SevenNet-l3i5 (machine-learned potential) predicts that MoNb2Si3Ge3 (space group C2) has a volume of 15.3 Å³ per atom.
HSE12s gives GaRu2ErC (space group Cmcm) (remark: doubtful: the cells may be in different spin or electronic states, so their differences needn't come from the stated change) a density of states within about 0.2 eV of the Fermi energy of 0.433 states/eV per atom.
HSE06 gives AlScGe (space group Cmcm) a calculated Eg of 0.00 eV.
As measured, Y2O3 (Ia-3) has a volume of 14.87 Å³/atom (diffraction). HSE06 predicts that hexagonal Y2O3 (space group P-3m1) has a volume of 13.4 Å³ per atom.